Within HSE06, ordered Mg0.25Zn0.75S0.25Te0.75 [Amm2] is found to have a conduction-band effective mass of 0.16 mₑ.

CO2 [Pa-3] was studied in r2SCAN+rVV10, where its compression modulus equals 13 GPa. When CO2 (Pa-3) is measured, the bulk modulus is 6 GPa (I, high-pressure phase, zero-pressure value).

V2CrIr9 [P4/mmm] was studied in r2SCAN, where its E_form equals -0.43 eV per atom.

C10H8N2S2 [P21/c] (4.5 GPa) was studied in r2SCAN+D3(BJ), where its V/N equals 8.7 A^3/atom. Measurements on C10H8N2S2 (P21/c) at ambient pressure find a volume of 10.94 Å³/atom (153 K, diffraction).

Within HSE12, KCuSe [P63/mmc] is found to have an absorption edge at α = 10 μm⁻¹ of 2.593 eV, a reflectivity R(λ = 589 nm) of 18.57 %, a RI at 589 nm of 2.461, an imaginary part of the refractive index at 589 nm of 0.331, a RI at 193 nm of 1.773 and an imaginary part of the refractive index at 193 nm of 1.004.

Within PET-MAD-S 1.6 (machine-learned potential), molybdenum diarsenide [C2/m] ((010)-plane biaxial strain: -1%) is found to have an elastic strain energy of 2.541 meV per atom and a mean biaxial stress (tension positive) of -2.514 GPa.

Ta5AgIn4 [P4/mmm] (16 GPa) was studied in r2SCAN, where its V/N equals 17.4 A^3/atom.

Within HSE06, Ag3SbO4 [C2/c] is found to have a calculated minimum direct energy gap of 1.063 eV.

Mn2Ir2Co2GaSi [P-4m2] was studied in MS-B86bl, where its net spin moment equals 1.13 μB per atom.

Within mBEEF, InGa3BAs5 [R3m] (6 GPa) is found to have a V/N of 20.6 A^3/atom.

CsPbSb [P63mc] was studied in optPBE-vdW, where its E_form equals -0.38 eV per atom.

Within B3PW91, MgCdHgS3 [C222] is found to have a calculated energy band gap of 2.38 eV.